Computed values

- beta-Si3N4 [P63/m], neutral N vacancy (site 2 of 2), 28-atom cell: HSEsol (remark: doubtful) theoretical maximum gap around the Fermi energy 1.994 eV, total spin magnetic moment of the cell 0.000 μB, maximum spin magnetic moment on a single atom 0.000 μB [lab value: undoped Si3N4 (cubic spinel, Fd-3m): band gap 4.8 eV (powder, soft X-ray absorption and emission spectroscopy)]